| crystal | space group | system | functional | remark | result | experiment |
|---|---|---|---|---|---|---|
| monoclinic Ba6 S3 Se1 Te2 | C2 | - | r²SCAN | doubtful | effective mass of electrons 0.43 mₑ | - |
| tetragonal Ag2 Cu1 W1 | I4/mmm | - | GGA-PBEsol | - | DOS within ~0.2 eV of EF 0.817 states/eV per atom; mean Fermi speed 2.841 10⁵ m/s; G_Hill 53.38 GPa; modulus of elasticity (Hill average) 146.1 GPa; stiffness matrix element C11 211.3 GPa; stiffness matrix element C12 173.8 GPa | - |
| Li2CdSiSe2STe | Cm | +1.6% biaxial strain in the (001) plane | r²SCAN | without LO-TO splitting | top zone-centre optical mode 484 cm^-1 | - |
| cubic As2 Cs1 V1 | Fd-3m | - | r²SCAN | - | wavenumber of the lowest-lying optical phonon at the Brillouin zone centre (negative if imaginary) 19.29 cm^-1 | - |
| 3C-SiC | - | - | GGA-PBEsol | - | volume 10 Å³/atom | volume = 10.35 Å³/atom (diffraction) |
| monoclinic As1 B3 P1 Sb1 | Cm | - | PET-OMAD-S (machine-learned potential) | - | Debye temperature from elastic constants 596.9 K | - |
| tetragonal Fe1 Pd1 Sc1 Zr1 | I4/mmm | - | HSEsol | - | DOS within ~0.4 eV of EF 0.538 states/eV per atom; degree of spin polarisation around EF -0.75 %; maximum site-projected spin moment 2.736 μB | - |
| trigonal C2 Nb3 P2 Zr1 | P3m1 | at the lattice parameters of TiNb3C2P2 | GGA-PBEsol | - | wavenumber of the lowest-lying optical phonon at the Brillouin zone centre (negative if imaginary) 138.5 cm^-1 | - |
| rhombohedral Cr1 N1 Zr2 | R-3m | - | r2SCAN+rVV10 | - | formation energy -0.8 eV atom⁻¹ | - |
| La2PtSi3 | Imm2 | - | HISS | - | computed bandgap energy 0.0 eV | - |
| Lu4N3 | I4/mmm | - | optB88-vdW | - | computed bandgap energy 0.0 eV | - |
| tetragonal Al1 In1 Si2 | P4/mmm | - | GGA-PBEsol | - | bulk elastic modulus 60 GPa | - |
| orthorhombic Fe2 Ga3 Mn1 | Cmmm | - | HSE03 | - | magnetic moment 1.5 μB/atom | - |
| monoclinic Bi3 Br2 I1 Sr6 | C2/m | - | DD-RSH-CAM | - | computed minimum direct band gap 1.615 eV | - |
| triclinic Ca1 O5 Pb1 Zr1 | P-1 | +1.2% uniaxial strain parallel to [100] | r²SCAN | without LO-TO splitting | top zone-centre optical mode 701 cm^-1 | - |
| CsK2Au3 | P4/mmm | - | r²SCAN | without LO-TO splitting | top zone-centre optical mode 141 cm^-1 | - |
| rhombohedral Al1 B1 N2 | R3m | - | LDA | - | effective mass of electrons 0.40 mₑ | - |
| trigonal Li2 N2 Ti1 | P-3m1 | uniaxial [1-100] strain of +2.4%, laterally clamped | LDA+U | - | wavenumber of the lowest-lying optical phonon at the Brillouin zone centre (negative if imaginary) 177.2 cm^-1; average electronic part of the relative permittivity 8.589; long-wavelength refractive index n∞ averaged over polarisation directions 2.931 | - |
| B2 CoSi | - | - | r2SCAN+rVV10 | - | DOS within ~0.4 eV of EF 0.498 states/eV per atom; degree of spin polarisation around EF -64.09 %; maximum site-projected spin moment 0.953 μB | - |
| tetragonal Ag1 Cu1 Ge1 Hg1 Se4 | I-4 | +1% equibiaxial strain in (100) | GGA-PBEsol | - | energy relative to the unstrained structure 0.770 meV/atom; mean in-plane stress σ∥ (positive = tensile) 0.523 GPa | - |
| BaAg2Sn2 | I4/mmm | -1.5% biaxial strain in the (100) plane | GGA-PBEsol | - | DOS within ~0.2 eV of EF 0.364 states/eV per atom; energy relative to the unstrained structure 4.537 meV/atom; mean in-plane stress σ∥ (positive = tensile) -1.892 GPa | - |
| tetragonal In3 Rh4 Ti1 | P4/mmm | - | LDA | doubtful: it includes the strain energy of another functional's geometry | formation energy -0.6 eV atom⁻¹ | - |
| hexagonal La2 Ni3 Si1 | P-6m2 | - | SevenNet-l3i5 (machine-learned potential) | - | volume 20 Å³/atom | - |
| rhombohedral B6 Ti2 Zr1 | R-3m | - | PET-OMat-S (machine-learned potential) | - | formation energy -1.0 eV atom⁻¹ | - |
| ScCuS2 | P3m1 | - | GGA-PBEsol | - | computed bandgap energy 0.8 eV | band gap = 1.8 eV (optical absorption) |
| rhombohedral Ba1 Cu1 Ga2 | R-3m | - | rev-vdW-DF2 | - | DOS within ~0.2 eV of EF 0.735 states/eV per atom; mean Fermi speed 4.647 10⁵ m/s | - |
| rhombohedral S3 V2 | R-3c | at 2 gigapascals | r²SCAN | - | wavenumber of the lowest-lying optical phonon at the Brillouin zone centre (negative if imaginary) 120.2 cm^-1 | - |
| trigonal Br6 Ca1 La1 Na1 | P3 | - | RPA@r2SCAN | - | formation energy -2.3 eV atom⁻¹ | - |
| orthorhombic Ge1 Si1 Ti2 Zr2 | Imma | - | MS1 | - | computed bandgap energy 0.0 eV | - |
| V5RuGa2 | P-4m2 | - | GGA-PBEsol | - | wavenumber of the lowest-lying optical phonon at the Brillouin zone centre (negative if imaginary) 136.6 cm^-1 | - |
| monoclinic Al1 Ga1 I8 Li2 | C2 | +0.75% uniaxial strain parallel to [001] | r²SCAN | - | energy relative to the unstrained structure 0.039 meV/atom; tension-positive uniaxial stress 0.040 GPa | - |
| BiInF4 | C2/c | - | PET-MAD-S 1.6 (machine-learned potential) | - | G_Hill 12.72 GPa; modulus of elasticity (Hill average) 29.97 GPa; Poisson's ratio (Voigt–Reuss–Hill average) 0.178; polycrystalline longitudinal sound velocity 2.399 km/s; transverse elastic wave velocity in the polycrystal 1.502 km/s; Debye temperature from elastic constants 182.6 K | - |